Computed values

compound & symmetry & case & theory & remark & result & experiment \\
\hline
intermetallic Ti$_6$Cr$_5$Al & Immm, orthorhombic & - & SevenNet-0 (machine-learned potential) & - & cell volume per atom 14.3 Å^3/atom & - \\
lithium gallium nitride & Ia$\bar{3}$, cubic & (110) in-plane biaxial strain of -3% & DD-RSH-CAM+SOC & - & calculated smallest direct gap 4.488 eV & unstrained Li3GaN2 (Ia-3): optical gap 4.15 eV (optical absorbance) \\
C14H4Te12 & P21 & - & PET-OMat-S+D3(BJ) (machine-learned potential) & without LO-TO splitting & top zone-centre optical mode 3075 1/cm & - \\
SrSiOSe$_2$ & P2$_1$2$_1$2$_1$, orthorhombic & constrained to the SrGeOSe$_2$ lattice & HSE06 & - & calculated E$_{gap}$ 4.28 eV & - \\
Ti2TaCu6 & P6/mmm & at 6 GPa & EAM (force field) & - & cell volume per atom 13.3 Å^3/atom & - \\
FePSe & P21/c & +1.5% uniaxial strain along [001], other dimensions held & B1WC & - & calculated E$_{gap}$ 1.21 eV & - \\
Na$_2$ZnGeTe$_4$ & I$\bar{4}$, tetragonal & constrained to the Na$_2$ZnSnTe$_4$ lattice & HSE06 & - & mean nearest-neighbour distance 2.767 angstrom; Ge-site bond length averaged over the 4 nearest neighbours 2.611 angstrom & - \\
PdIr2Si2 & P-3m1 & - & PET-OMat-S (machine-learned potential) & - & G$_{VRH}$ 50.66 GPa; isotropic Young's modulus in the Voigt–Reuss–Hill (VRH) scheme 140.4 GPa; C$_{11}$ 308.1 GPa; C$_{12}$ 187.2 GPa; C$_{13}$ 159.0 GPa; C$_{33}$ 238.4 GPa & - \\
intermetallic CuCo$_2$Ni & I$\bar{4}$m2, tetragonal & - & PBEsol & - & ρ 9.396 g/cc; mean nearest-neighbour distance 2.460 angstrom; unit cell dimension a 3.508 angstrom; c 6.897 angstrom; Cu-site bond length averaged over the 12 nearest neighbours 2.467 angstrom & - \\
intermetallic Ta$_2$Cu$_3$ & I4/mmm, tetragonal & - & MACE-MPA-0 (machine-learned potential) & - & cell volume per atom 14.5 Å^3/atom & - \\
PrAgO$_3$ (praseodymium silver oxide) & R$\bar{3}$c, rhombohedral & - & SevenNet-0 (machine-learned potential) & - & wavenumber of the lowest-lying optical phonon at the Brillouin zone centre (negative if imaginary) -94.09 1/cm & - \\
intermetallic Nb$_2$Ti$_4$Cu$_3$ & P$\bar{3}$m1, trigonal & - & SevenNet-l3i5 (machine-learned potential) & - & C$_{11}$ 158.3 GPa; C$_{12}$ 95.90 GPa; C$_{13}$ 63.01 GPa; C$_{33}$ 219.5 GPa; C$_{44}$ 2.35 GPa & - \\
intermetallic CrPt$_4$Zn & P4/mmm, tetragonal & - & PBEsol & not the ground state & wavenumber of the lowest-lying optical phonon at the Brillouin zone centre (negative if imaginary) 63.11 1/cm & - \\
Ge4RuCo4Ni & P4/mmm & - & PBEsol & - & E$_{form}$ -0.11 eV/atom & - \\
AuCu$_2$GeTe$_4$ & I$\bar{4}$2m, tetragonal & - & PBEsol & - & cell volume per atom 26.8 Å^3/atom & - \\
zinc telluride & Pnma, orthorhombic & - & rev-vdW-DF2 & - & cell volume per atom 29.3 Å^3/atom & ZnTe (F-43m): volume 28.08 Å³/atom (diffraction) \\
Ni2GaSnAl & P2/m & - & r2SCAN & - & E$_{form}$ -0.36 eV/atom & - \\
PSeCl & P2$_1$/m, monoclinic & - & vdW-DF2 & - & average electron effective mass 0.51 m₀ & - \\
TlSe-type In$_{0.5}$Ga$_{0.5}$Te & - & (100)-plane biaxial strain: -3%, cell clamped out of plane & SOGGA & - & calculated E$_{gap}$ 0.00 eV & - \\
Ag$_2$NiGeSe$_4$ & I$\bar{4}$, tetragonal & ferromagnetic & LDA & - & mean density of states in a window of roughly ±0.4 eV centred on E$_F$ 0.623 states/eV per atom; largest atomic spin magnetic moment 0.000 μ_B & - \\
Rb2TlCl5 & I4mm & - & TM & - & directionally averaged hole effective mass (harmonic mean) 1.883 m₀; median of the energy distribution of optical transitions 8.324 eV & - \\
Bi2Si3O9 & P63/m & -1.2% uniaxial strain along [1-100] & PBEsol & - & directionally averaged hole effective mass (harmonic mean) 1.918 m₀; strain energy 0.887 meV/atom; uniaxial tensile stress (negative in compression) -1.451 GPa & - \\
C$_8$H$_5$NiS$_5$ & P2$_1$, monoclinic & under 1.5 GPa pressure & HISS & - & calculated E$_{gap}$ 1.43 eV & - \\
SrMgYTaO$_6$ & F$\bar{4}$3m, cubic & constrained to the BaMgYTaO$_6$ lattice & optB86b-vdW & - & calculated E$_{gap}$ 3.11 eV & - \\
intermetallic VPt$_3$ & I4/mmm, tetragonal & constrained to the VAg$_3$ lattice & HISS & - & calculated E$_{gap}$ 0.00 eV & - \\
C6H10ClNO2 & P-1 & - & HSE06+D3 & - & ρ 1.467 g/cc; mean nearest-neighbour distance 1.163 angstrom; unit cell dimension a 5.919 angstrom; cell length b 6.211 angstrom; c 11.46 angstrom; mean first-shell distance at the Cl site 1.803 angstrom & - \\
Se$_2$I & C2/m, monoclinic & - & B1WC & - & calculated smallest direct gap 1.502 eV & - \\
orthorhombic magnesium silicon nitride & - & under uniaxial strain of +1.6% in the [001] direction & PET-OMat-S (machine-learned potential) & - & strain energy 2.406 meV/atom; uniaxial tensile stress (negative in compression) 4.558 GPa & - \\
cubic potassium hexafluoroaluminate & - & (001) in-plane biaxial strain of +1% & PBEsol & - & cell volume per atom 16.0 Å^3/atom & - \\
La2Sn2O7 & Fd-3m & -3% uniaxial strain along [001] & PBEsol & - & average electron effective mass 0.35 m₀ & - \\
WNb2Cr2N5 & Imm2 & - & r2SCAN & - & mean density of states in a window of roughly ±0.2 eV centred on E$_F$ 0.337 states/eV per atom; near-E$_F$ spin polarization -3.85 %; largest atomic spin magnetic moment 2.653 μ_B & - \\
Sc$_6$ZnS$_2$ (scandium zinc sulfide) & P$\bar{6}$2c, hexagonal & - & r2SCAN & - & cell volume per atom 19.1 Å^3/atom & - \\